DFT results

| Formula | Symmetry | Case | Theory | Remark | Result | measured |
|---|---|---|---|---|---|---|
| zinc-blende GaN | - | -2.4% uniaxial strain along [110], other dimensions held | GW (G₀W₀@PBEsol) | - | calculated band gap 2.99 eV | unstrained GaN (zincblende, F-43m): band gap 3.3 eV (0 K) |
| HfCoPdIn | F-43m | - | PBEsol | - | lattice constant a 6.343 Å; density 11.94 g/cm³; mean distance to the nearest neighbour 2.747 Å | - |
| TiMo$_{2}$SiC$_{4}$ | No. 156 | - | PET-MAD-S 1.6 (machine-learned potential) | without LO-TO splitting | highest zone-center phonon frequency 723 cm-1 | - |
| Hf$_{2}$LaKO$_{6}$ | No. 38 | - | MACE-MPA-0 (machine-learned potential) | - | formation energy -3.45 eV/atom | - |
| Sr2TeSe2 | I4/mmm | at 3 GPa | vdW-DF-cx | - | volume 28.1 Å³/atom | - |
| AlMn | No. 221 | spins up-up-down-down | PBEsol+SOC | - | density of states within about 0.4 eV of the Fermi level 1.047 states/eV per atom; largest spin moment on one atom 1.812 μB; largest orbital moment on one atom, in size 0.023 μB; energy relative to the parallel start 86.73 meV per Mn atom | AlMn (τ, P4/mmm): ordered moment 1.94 μB (for Mn) |
| Ga$_{2}$Zr$_{2}$Fe | No. 127 | on the lattice of FeTi2Ga2 | PBEsol | - | net magnetic moment 0.11 μB/atom | - |
| Ga$_{2}$Ti$_{6}$N | No. 225 | - | r2SCAN | - | density of states within about 0.2 eV of the Fermi level 1.258 states/eV per atom | - |
| Mg3Zn3Se5Te | P3m1 | - | SevenNet-l3i5 (machine-learned potential) | - | formation energy -0.92 eV/atom | - |
| Hg3GeO4 | P1 | - | MACE-MPA-0+D3(BJ) (machine-learned potential) | - | formation energy -0.89 eV/atom | - |
| Mo2IrCo5 | Amm2 | - | PET-OMat-S (machine-learned potential) | - | bulk modulus 242 GPa | - |
| NaBr | No. 194 | at 3 GPa | CHGNet 0.3.0 (machine-learned potential) | - | volume 28.8 Å³/atom | NaBr (Fm-3m) at ambient pressure: volume 26.64 Å³/atom (diffraction) |
| Cr$_{2}$TaZrC$_{4}$ | No. 166 | - | r2SCAN | - | density of states within about 0.2 eV of the Fermi level 0.336 states/eV per atom; spin polarisation near the Fermi level 53.66 %; largest spin moment on one atom 2.404 μB | - |
| PbCo$_{2}$La$_{2}$Ge$_{3}$Si$_{2}$ | No. 45 | - | MACE-MPA-0 (machine-learned potential) | - | shear modulus (Hill average) 41.59 GPa; Young's modulus (Hill average) 108.0 GPa; highest zone-centre vibration of the computed cell 326.6 cm⁻¹; energy relative to the C2 order -2.381 meV/atom; Poisson's ratio (Hill average) 0.298; longitudinal speed of sound in a polycrystal 4.402 km/s | - |
| Pt$_{2}$ZrS$_{6}$ | No. 12 | - | r²SCAN+rVV10 | - | formation energy -0.91 eV/atom | - |
| Fe$_{4}$RuV$_{5}$ | No. 123 | - | PBEsol | - | net magnetic moment 0.36 μB/atom | - |
| Ga$_{3}$Al$_{2}$P$_{4}$As | No. 160 | - | PET-OMAD-S (machine-learned potential) | - | volume 20.7 Å³/atom | - |
| AlCu$_{5}$NiRu | No. 25 | at 8 GPa | optPBE-vdW | - | density of states within about 0.2 eV of the Fermi level 0.757 states/eV per atom | - |
| Sn$_{3}$Hf$_{2}$S$_{4}$Se$_{6}$ | No. 156 | -0.75% biaxial strain in the (0001) plane | r²SCAN+D3(BJ) | - | calculated smallest direct gap 1.336 eV | - |
| AlIn$_{3}$P$_{3}$As | No. 8 | -1.2% biaxial strain in the (010) plane | r2SCAN | - | volume 24.5 Å³/atom | - |
| GaMo$_{4}$GeC$_{2}$ | No. 187 | - | LAK | - | density of states within about 0.2 eV of the Fermi level 0.488 states/eV per atom | - |
| Mn$_{2}$N | No. 58 | +2% biaxial strain in the (001) plane, other dimensions held | HSE06 | - | net magnetic moment 2.22 μB/atom | - |
| CClSb | No. 107 | - | MACE-MPA-0+D3(BJ) (machine-learned potential) | - | formation energy 1.24 eV/atom | - |
| Li2CeN2 | P-3m1 | - | r²SCAN+D4 | - | hole mass (harmonic mean over directions) 0.994 m_e | - |
| ZrGeO$_{4}$ | No. 141 | - | r2SCAN | - | calculated band gap 5.02 eV | - |
| In$_{4}$Sb$_{3}$Se | No. 25 | on the lattice of Sc4Sb3Se | r2SCAN | - | density of states within about 0.2 eV of the Fermi level 0.353 states/eV per atom | - |
| Pt$_{4}$TaMg$_{2}$Si$_{3}$ | No. 115 | - | r²SCAN+SOC | - | formation energy -0.65 eV/atom | - |
| ordered Fe$_{3}$Sn$_{0.5}$Si$_{0.5}$ | No. 123 | +2.4% uniaxial strain along [110] | MACE-MPA-0 (machine-learned potential) | - | volume 12.5 Å³/atom | - |
| ZrIr2Pt | P4/mmm | - | PET-OMAD-S (machine-learned potential) | - | bulk modulus 260 GPa | - |
| Al$_{5}$InP$_{2}$As$_{4}$ | No. 156 | - | r²SCAN+D3(BJ) | - | onset of strong absorption (10 per μm) 2.997 eV; reflectance at 589 nm 28.37 %; refractive index at 589 nm 3.278; extinction coefficient at 589 nm 0.067; refractive index at 193 nm 1.505; extinction coefficient at 193 nm 2.816 | - |
| InRh$_{2}$Pu$_{2}$ | No. 127 | - | PET-OMat-S (machine-learned potential) | - | elastic constant C44 29.83 GPa; Poisson's ratio (Hill average) 0.372; longitudinal speed of sound in a polycrystal 3.257 km/s; transverse speed of sound in a polycrystal 1.472 km/s; elastic Debye temperature 179.0 K | - |
| CuCoW | No. 107 | - | r2SCAN | - | reflectance at 589 nm 56.03 %; refractive index at 589 nm 4.582; refractive index at 193 nm 1.467 | - |